Computed values

We ran r²SCAN+rVV10 on zinc blende indium(III) antimonide and found that its cell volume per atom is 34.7 A^3/atom. Experimentally, it has a volume of 34.12 Å³/atom (diffraction). When ordered In0.75Ga0.25P (I-42m) is calculated with r2SCAN, the cell volume per atom is 24.3 A^3/atom. When KNa2Bi (Fm-3m) is calculated with r²SCAN+rVV10, the cell volume per atom is 29.8 A^3/atom. When Eu2MgH6 (P-3m1) is calculated with r2SCAN, the cell volume per atom is 11.3 A^3/atom. When cubic strontium molybdate(IV) (Pm-3m) is calculated with r2SCAN, the cell volume per atom is 12.7 A^3/atom. We ran r2SCAN on ordered Mg0.5Zn0.5S (R3m) and found that its cell volume per atom is 21.1 A^3/atom. We ran r2SCAN on cubic cesium germanium trichloride (Pm-3m) and found that its cell volume per atom is 29.4 A^3/atom. When rubidium niobate (R3m) is calculated with r2SCAN, the cell volume per atom is 13.7 A^3/atom. Experimentally, RbNbO3 (P-1) has a volume of 17.27 Å³/atom (diffraction).